First-principles data

titanite-type CaSi2O5 [C2/c]; rev-vdW-DF2; G_iso 62.5 GPa; polycrystalline elastic modulus E 167 GPa; ν_iso 0.334; elastic tensor component C11 258 GPa; elastic tensor component C12 85.7 GPa; elastic tensor component C13 89.1 GPa
gamma′-Ni3Al [Pm-3m]; LAK; G_iso 90.0 GPa; polycrystalline elastic modulus E 230 GPa; ν_iso 0.278; elastic tensor component C11 237 GPa; elastic tensor component C12 141 GPa; elastic tensor component C13 141 GPa; vs lab value: shear modulus 77 GPa (γ', polycrystalline average), Young's modulus 200 GPa (L1_2, 298 K), Poisson's ratio 0.3 (L1_2), C11 223 GPa (single crystal, 300 K), C12 147.9 GPa (single crystal, 300 K)
B2 ZnTm; BEEF-vdW; G_iso 34.8 GPa; polycrystalline elastic modulus E 88.5 GPa; ν_iso 0.272; elastic tensor component C11 93.2 GPa; elastic tensor component C12 50.3 GPa; elastic tensor component C13 50.3 GPa; vs lab value: shear modulus 38.1 GPa (single crystal, 300 K, Hill average of measured single-crystal elastic constants), Young's modulus 97 GPa (single crystal, 300 K, Hill average of measured single-crystal elastic constants), Poisson's ratio 0.27 (single crystal, 300 K, Hill average of measured single-crystal elastic constants), C11 103.03 GPa (300 K), C12 55.2 GPa (at 300 K)
burnt lime (CaO); SCAN; G_iso 83.0 GPa; polycrystalline elastic modulus E 202 GPa; ν_iso 0.217; elastic tensor component C11 237 GPa; elastic tensor component C12 60.4 GPa; elastic tensor component C13 60.4 GPa; vs lab value: shear modulus 76.1 GPa (polycrystal, 298 K), Young's modulus 181 GPa (polycrystal, 273 K), Poisson's ratio 0.23, C11 221.89 GPa (rock salt, 298 K, sound velocities), C12 59 GPa (NaCl type, single crystal, 298 K, adiabatic)
zinc-blende CdS [F-43m]; PBE+D3; G_iso 15.9 GPa; polycrystalline elastic modulus E 43.9 GPa; ν_iso 0.376; elastic tensor component C11 70.1 GPa; elastic tensor component C12 53.2 GPa; elastic tensor component C13 53.2 GPa; vs lab value: CdS (P63mc): Young's modulus 45 GPa; CdS (hexagonal, P63mc): shear modulus 15 GPa (polycrystal, 293 K), Poisson's ratio 0.38 (polycrystal, 293 K)
MAX-phase GaTi2N; HSEsol; G_iso 133 GPa; polycrystalline elastic modulus E 323 GPa; ν_iso 0.216; elastic tensor component C11 367 GPa; elastic tensor component C12 91.8 GPa; elastic tensor component C13 114 GPa
hcp Y [P63/mmc]; LDA; G_iso 25.4 GPa; polycrystalline elastic modulus E 64.0 GPa; ν_iso 0.257; elastic tensor component C11 73.9 GPa; elastic tensor component C12 23.4 GPa; elastic tensor component C13 28.5 GPa; vs lab value: shear modulus 26 GPa (298 K), Young's modulus 64.8 GPa (hcp), Poisson's ratio 0.265 (hcp), C11 78 GPa, C12 28.5 GPa (hcp, single crystal, 350 K), C13 21 GPa (hcp, single crystal, 300 K)
rock-salt lanthanum monotelluride; SCAN; G_iso 23.1 GPa; polycrystalline elastic modulus E 61.1 GPa; ν_iso 0.324; elastic tensor component C11 145 GPa; elastic tensor component C12 14.4 GPa; elastic tensor component C13 14.4 GPa